{"compound": "chalcopyrite cadmium germanium arsenide", "method": "DFT-HSE06", "calculated minimum direct energy gap [eV]": 0.46, "observed": "band gap 0.53 eV"}
{"compound": "RbSn2Br5", "space_group": "#140", "system": "on the r2SCAN+rVV10 structure", "method": "DD-r²SCANH with spin-orbit coupling", "calculated minimum direct energy gap [eV]": 3.87, "observed": "optical gap 3.2 eV (powder, optical spectroscopy)"}
{"compound": "Tl2Hg3Se4", "space_group": "C2/c", "system": "on the r2SCAN+rVV10 structure", "method": "HISS", "calculated minimum direct energy gap [eV]": 2.25, "observed": "optical gap 1.57 eV (at an unstated temperature)"}
{"compound": "Ba6SbB3S12", "space_group": "#14", "system": "on the r2SCAN+rVV10 structure", "method": "LC-ωPBE", "calculated minimum direct energy gap [eV]": 8.14}
{"compound": "calcite-type VBO3", "space_group": "R-3c", "method": "r²SCAN+rVV10", "calculated minimum direct energy gap [eV]": 0.40}
{"compound": "disodium octaborate", "space_group": "#14", "method": "r²SCAN+D3", "calculated minimum direct energy gap [eV]": 6.26}
{"compound": "iodargyrite (silver iodide)", "system": "on the r2SCAN+rVV10 structure", "method": "LC-ωPBE", "calculated minimum direct energy gap [eV]": 7.26, "observed": "band gap 2.8 eV"}
{"compound": "BaLa2In2S7", "space_group": "Pbam", "system": "on the r2SCAN structure", "method": "CAM-B3LYP", "calculated minimum direct energy gap [eV]": 4.88}
{"compound": "yellow-phase cesium tin iodide", "method": "rev-vdW-DF2", "calculated minimum direct energy gap [eV]": 2.07}
{"compound": "chalcopyrite cadmium germanium phosphide", "method": "HSE06+D3", "calculated minimum direct energy gap [eV]": 1.95, "observed": "band gap 1.8 eV (chalcopyrite, 298 K)"}
{"compound": "RbAg2SbS4", "space_group": "#154", "method": "DFT-HSE06", "calculated minimum direct energy gap [eV]": 1.99}
{"compound": "SmBiW2O9", "space_group": "#62", "method": "DFT-HSE06", "remark": "4f levels left out", "calculated minimum direct energy gap [eV]": 4.49}
{"compound": "chalcopyrite silver aluminum telluride", "method": "PBE0", "calculated minimum direct energy gap [eV]": 2.72, "observed": "band gap 2.3 eV"}
{"compound": "monticellite (calcium magnesium orthosilicate)", "method": "r²SCAN0", "calculated minimum direct energy gap [eV]": 7.75}
{"compound": "In2BP3O12", "space_group": "#176", "system": "on the r2SCAN structure", "method": "G₀W₀@PBE", "calculated minimum direct energy gap [eV]": 7.11}
{"compound": "alpha-strontium metatantalate", "system": "on the r2SCAN structure", "method": "an optimally tuned hybrid with spin-orbit coupling", "calculated minimum direct energy gap [eV]": 5.45, "observed": "band gap 4.4 eV (orthorhombic)"}